DFT results

[LAK] WS2, sheet: calculated band gap = 2.1 eV
[AM05] InSb-I (remark: doubtful): shear modulus (Hill average) = 21.01 GPa, Young's modulus (Hill average) = 53.95 GPa, elastic constant C11 = 60.82 GPa, elastic constant C12 = 31.92 GPa, elastic constant C44 = 27.00 GPa, Poisson's ratio (Hill average) = 0.284; vs experimental value: shear modulus 24.2 GPa (zincblende, isotropic polycrystal average), Young's modulus 61.9 GPa (zincblende, isotropic polycrystal average), C11 67.2 GPa (single crystal, 298 K, adiabatic), C12 36.7 GPa (zincblende, 298 K), C44 30.19 GPa (zincblende, single crystal, 298 K, adiabatic), Poisson's ratio 0.298 (isotropic average of measured elastic constants)
[DFT-LDA] SnMoNi6 intermetallic (#11), (2,2) superlattice: formation energy = -0.2 eV per atom
[WC] InGaO3 II: calculated band gap = 1.4 eV; vs experimental value: InGaO3 (β-Ga2O3 type, C2/m): band gap 3.3 eV (approximate)